When the neutral point defect Zn(S) in Zn2SSe (No. 160) (28-atom supercell, elemental reference states) is calculated with MACE-MPA-0 (machine-learned potential), the formation energy E_f is 3.66 eV.
When a two-dimensional (2D) nanosheet of ZrMoS4 (No. 8) (layer count 1) is calculated with PBE, the work function φ is 6.05 eV.
When TiW (No. 65) is calculated with PBEsol, the average DOS within approximately ±0.2 eV of the Fermi level is 1.349 states/eV per atom and the Fermi-surface average of vF is 4.147 10⁵ m/s.
We ran PET-MAD-S 1.6 (machine-learned potential) on InGaNAs (No. 156) and found that its VRH shear modulus G is 45.11 GPa, its Young's modulus (Voigt–Reuss–Hill average) is 116.0 GPa, its second-order elastic constant C11 is 157.7 GPa, its second-order elastic constant C12 is 58.36 GPa, its second-order elastic constant C13 is 48.49 GPa and its second-order elastic constant C33 is 185.7 GPa.
When a (11-20) slab of GeSi3 (No. 160) (film thickness: 3.9 Å, termination: H) is calculated with PBEsol, the theoretical minimum direct energy gap is 2.047 eV.
Experiment gives GeSe (Pnma) a smallest direct gap of 1.15 eV (single crystal, room-temperature absorption). When α-GeSe (Pnma) is calculated with PBE0@PBE, the theoretical minimum direct energy gap is 1.974 eV.
We ran PW91 on the (110) surface of Mn2GaAl (Pmmm) (10.9 Å film) and found that its work function φ is 4.42 eV.
When a (001) slab of B1 aluminum nitride (6.1 Å slab) is calculated with LDA, the surface energy σ is 1.67 J/m².
We ran PET-OMAD-S (machine-learned potential) on PtPdSi (No. 119) (remark: doubtful) and found that its lowest optical phonon frequency at Γ (imaginary shown as negative) is 183.2 cm^-1.
When the (110) surface of HfTiGe2Si2 (F222) (10.7 Å film) is calculated with PBEsol, the work function φ is 4.10 eV.
We ran PBE on the (100) surface of LiFeAs (P4/nmm) (5.6 Å film) (remark: doubtful) and found that its average DOS within approximately ±0.2 eV of the Fermi level is 1.114 states/eV per atom.
We ran HSE06 on the (11-20) surface of 2H-AgCoO2 (P63/mmc) (7.1 Å film) and found that its theoretical minimum direct energy gap is 1.855 eV.